First-principles data

Na2YBiSe4 in P2/m (on the lattice of Na2AcBiSe4) was studied in PBEsol (remark: without LO-TO splitting), where its highest phonon wavenumber at q = 0 (without LO–TO splitting) equals 181 cm-1.

cubic tin diselenide in Fd$\bar{3}$m was studied in HSE06+D3(BJ), where its calculated E$_{g}$ equals 0.94 eV. Experiment gives SnSe2 (1T layered hexagonal (trigonal), P-3m1) a band gap of 1.21 eV (77.6 K, scanning tunneling spectroscopy).

Within PET-OMAD-S (machine-learned potential), tetragonal CdPd$_{2}$V in P4/mmm is found to have a bulk modulus K of 163 GPa.

tetragonal NbSi$_{2}$Ta$_{2}$ in P4/mbm was studied in optB88-vdW, where its density of states within about 0.4 eV of the Fermi energy equals 0.562 states/eV per atom and its ΔH$_{mix}$ relative to Nb$_{3}$Si$_{2}$ (P4/mbm) and Ta$_{3}$Si$_{2}$ (P4/mbm) equals 15.78 meV atom⁻¹.

Within LDA, orthorhombic AuV$_{5}$ in Cmmm is found to have a density of states within about 0.2 eV of the Fermi energy of 0.964 states/eV per atom.

Ba2Ag5LaSe5S in Cm (+0.5% biaxial strain in the (010) plane) was studied in HSE06, where its calculated E$_{g}$ (direct) equals 2.091 eV.

triclinic S$_{4}$Se$_{4}$Sn$_{2}$WZr in P$\bar{1}$ was studied in BEEF-vdW, where its mean atomic volume equals 26.0 A^3/atom.

Within r2SCAN, tetragonal AgGaHg$_{2}$Te$_{4}$ in I$\bar{4}$2m ((001) in-plane biaxial strain of +2.4%, no out-of-plane cell relaxation) is found to have an E(ε) − E(0) of 10.31 meV atom⁻¹ and an average of the two in-plane principal stresses (tension taken as positive) of 1.944 GPa.

Within optB88-vdW, CaFeCoSiP in Imm2 is found to have a density of states within about 0.4 eV of the Fermi energy of 0.552 states/eV per atom and a ΔH$_{mix}$ relative to CaCo$_{2}$SiP (I4mm) and CaFe$_{2}$SiP (I4mm) of -19.72 meV atom⁻¹.

Within TM, orthorhombic BTiW in Cmcm is found to have a density of states within about 0.2 eV of the Fermi energy of 0.496 states/eV per atom.

trigonal CSi$_{3}$Sn$_{4}$ in P3m1 ((0001) in-plane biaxial strain of +2.25%, no out-of-plane cell relaxation) was studied in MACE-MPA-0 (machine-learned potential), where its E(ε) − E(0) equals 10.66 meV atom⁻¹ and its average of the two in-plane principal stresses (tension taken as positive) equals 2.925 GPa.

Within LDA, CO2 in Pa-3 (at 6 GPa) is found to have a mean atomic volume of 10.2 A^3/atom. In experiments on CO2 (Pa-3) at ambient pressure, the volume is 14.82 Å³/atom (150 K, diffraction).

Within r2SCAN, tetragonal Ni$_{3}$Rh in I4/mmm is found to have an E$_{form}$ of 0.00 eV atom⁻¹.

orthorhombic Br$_{3}$ClGeTl$_{2}$ in Immm was studied in BEEF-vdW, where its wavenumber of the lowest-lying optical phonon at the Brillouin zone centre (negative if imaginary) equals -132.6 cm-1.

rhombohedral ordered Mg$_{0.75}$Cd$_{0.25}$Se$_{0.5}$Te$_{0.5}$ in R3m was studied in PBEsol (remark: doubtful), where its ε$_{s}$ equals 8.6.

Within PET-MAD-S 1.6+D3(BJ) (machine-learned potential), trigonal HMgPRa in P3m1 ((0001)-plane biaxial strain: -1%) is found to have an E(ε) − E(0) of 1.111 meV atom⁻¹ and an average of the two in-plane principal stresses (tension taken as positive) of -0.779 GPa.

Within r2SCAN-L, tetragonal MoNb$_{2}$Pt in P4/mmm is found to have a density of states within about 0.2 eV of the Fermi energy of 0.957 states/eV per atom and an average v$_{F}$ of 3.751 10⁵ m/s.

hexagonal GaLiY in P6$_{3}$/mmc (at a pressure of 4 GPa) was studied in r2SCAN, where its theoretical density equals 4.617 g/cm^3, its mean nearest-neighbour (NN) spacing equals 2.753 Å and its average nearest-neighbor distance at the 3-coordinate Li site equals 2.578 Å.

trigonal Au$_{2}$BaLaSn$_{2}$ in P$\bar{3}$m1 was studied in PBEsol, where its E$_{form}$ equals -0.81 eV atom⁻¹.

Within HSE06, tetragonal ordered CuIn$_{0.5}$Al$_{0.5}$Se$_{2}$ in I$\bar{4}$ is found to have a mean atomic volume of 23.4 A^3/atom.

orthorhombic In$_{2}$LaPdSi in Imm2 was studied in r2SCAN, where its density of states within about 0.2 eV of the Fermi energy equals 0.247 states/eV per atom, its intraband plasma frequency ω$_{p}$ (isotropic average) equals 3.525 eV and its orientationally averaged ρλ figure of merit equals 27.28 10⁻¹⁶ Ω m².

Within mBEEF, MgTe in R3m (-1% biaxial strain in the (0001) plane) is found to have a mean atomic volume of 33.3 A^3/atom. Experiment gives unstrained MgTe (P63mc) a volume of 32.42 Å³/atom (diffraction).

Within r2SCAN, SrGa2S2Se2 in Cccm is found to have an electron band mass of 0.43 m0.

Within SevenNet-l3i5 (machine-learned potential), tetragonal AgAlS$_{4}$Sn in I$\bar{4}$ (remark: without LO-TO splitting) is found to have a highest phonon wavenumber at q = 0 (without LO–TO splitting) of 419 cm-1.